At the HSE06 hybrid DFT level, tetragonal CuNi₄Pt₃ (I4/mmm) (at 10 GPa) shows a net magnetic moment of 0.52 μB/atom.
At the HISS level, tetragonal NiAg₉Ta₂ (P4/mmm) (remark: doubtful) shows a net magnetic moment of 0.42 μB/atom.
At the CAM-B3LYP level, trigonal FeYKCl₆ (P312) shows a net magnetic moment of 0.44 μB/atom.
At the PBEsol+SOC level, monoclinic FeCu₄Si₂S₇ (C2) (remark: not the ground state) shows a net magnetic moment of 0.29 μB/atom.
According to BEEF-vdW, tetragonal SnFe₂Ti (P4/mmm) (at the lattice parameters of TiFe₂Al) has a net magnetic moment of 0.00 μB/atom.
According to r2SCAN meta-GGA, tetragonal GaCoFeRu (P4̄2m) has a net magnetic moment of 1.18 μB/atom.
At the vdW-DF level, Na2CuF4 (P21/c) (+2.4% biaxial strain in the (010) plane, other dimensions held) shows a net magnetic moment of 0.14 μB/atom.
According to OFR2, tetragonal Au₅Co (P4/mmm) has a net magnetic moment of 0.31 μB/atom.
At the DFT (PBEsol) level, orthorhombic Np₂KSe₆ (Immm) shows a net magnetic moment of 0.70 μB/atom.
At the DFT (PBEsol) level, tetragonal Au₂MnSc (P4/mmm) (at the lattice parameters of ScMnPt₂) shows a net magnetic moment of 0.60 μB/atom.
According to HSE06 hybrid DFT, Cu2GaFeO4 (P-6m2) (+0.75% shear strain between [1-100] and [0001]) has a net magnetic moment of 0.62 μB/atom.
At the MS-PBEl level, orthorhombic CuPtFe (Imm2) (↑↑↓ spin order) shows a net magnetic moment of 0.38 μB/atom.
At the DFT (PBEsol) level, CoIn4Cu5 (P3m1) (on the lattice of CoAg4Cu5) shows a net magnetic moment of 0.11 μB/atom.
At the PBEsol+SOC level, MnFe3N4 (P-43m) shows a net magnetic moment of 0.17 μB/atom.
Measurements on SrRuO3 (Pnma) find a net moment of 0.324 μB/atom (roughly, extrapolated to 0 K, by SQUID magnetometry, on a single crystal). At the LDA+SOC level, tetragonal SRO (I4/mcm) shows a net magnetic moment of 0.25 μB/atom.
At the DFT (PBEsol) level, tetragonal Rh₂CoFe₅ (I4/mmm) (under biaxial strain of -0.75% in the (001) plane) shows a net magnetic moment of 2.22 μB/atom.
According to r2SCAN meta-GGA, monoclinic FeCaOTe (P2₁/m) has a net magnetic moment of 0.00 μB/atom.
According to optB88-vdW, triclinic C₁₀H₁₀FeN₄O₁₀ (P1̄) (at 4.5 GPa) has a net magnetic moment of 0.11 μB/atom.
At the LDA (VWN) level, TbPdAl5 (P4/mmm) shows a net magnetic moment of 0.81 μB/atom.
At the r2SCAN meta-GGA level, trigonal Fe₂RuBa₃Se₉ (P3̄m1) shows a net magnetic moment of 0.75 μB/atom.
At the DFT-LDA level, cubic GaNiPtRh (F4̄3m) (under biaxial strain of +2.25% in the (110) plane) shows a net magnetic moment of 0.20 μB/atom.
At the DFT (PBEsol) level, IrCoNi2Al4 (Amm2) shows a net magnetic moment of 0.04 μB/atom.
At the DFT (PBEsol) level, cubic Ga₄Mn₈TiTa₃ (Pm3̄m) shows a net magnetic moment of 0.55 μB/atom.
At the DFT-LDA level, tetragonal Ni₄CoY₂Si₃ (P4̄m2) (at 2 GPa) shows a net magnetic moment of 0.17 μB/atom.